Computed values

Measurements on unstrained AuSn (P63/mmc) find a volume of 22.35 Å³/atom (diffraction). Calculations on yuanjiangite (AuSn) (uniaxial [0001] strain of -0.5%) with rev-vdW-DF2 yield a cell volume per atom of 24.1 Å³/atom. With r²SCAN, we obtain for Y2CuGa3 (Cm, #8) (remark: doubtful) a cell volume per atom of 19.9 Å³/atom. Calculations on In2GaAsSb2 (P-4m2, #115) (pressure: 6 GPa) with r²SCAN yield a lowest zone-center optical phonon frequency (negative if imaginary) of 27.30 cm^-1. Calculations on ordered Hf0.75Ti0.25O2 (P-43m, #215) with DD-r²SCANH yield a theoretical minimum direct energy gap of 5.660 eV.